Computed values

crystal	space group	system	measured	functional	theoretical E_gap [eV]
Cd4SSe2Te	Amm2	-	-	GW (G0W0 from r2SCAN)	1.10
Au3V	#221	on the lattice of VRh3	-	DFT-HSE06	0.00
Pt4Zr4CN	C2/m	-	-	HSE12s	0.00
C6H8Cl2N2Ni	#13	at 3 GPa	-	DFT-HSE06	3.58
Ge5Si4C	#44	+1% biaxial strain in the (001) plane, other dimensions held	-	GFN1-xTB (tight binding)	0.00
BaZnIn6	P4/mmm	-	-	HISS+SOC	0.00
C16H6S6	#15	-	-	DD-r2SCANH	2.69
Pt2Ta2S6TeSe	#8	-	-	mTASK	0.00
Ga7N2As3Sb2	#160	at 0.5 GPa	-	DFT-HSE06	0.00
CS2	P42/mnm	-	-	DD-RSH-CAM	5.17
alpha-neptunium	-	-	band gap 0 eV (a metal, no gap)	DFT-HSE06	0.00
15R-silicon carbide	#160	+1.6% uniaxial strain along [1-100]	unstrained SiC (15R, R3m): band gap 3.02 eV (0 K, indirect)	OFR2	1.87
ordered Hf0.25Ti0.75Si	#47	-1% uniaxial strain along [100]	-	DFT-r2SCAN	0.00
Ba2OTe	P4/nmm	-2% biaxial strain in the (001) plane	unstrained Ba2OTe (P4/nmm): band gap 2.93 eV (single crystal, optical absorption edge)	GAM	1.93
K2NiF4-type Ca2SiO4	I4/mmm	at 16 GPa	-	DFT-PBEsol	4.20
Pt7W	#225	-	-	OFR2	0.00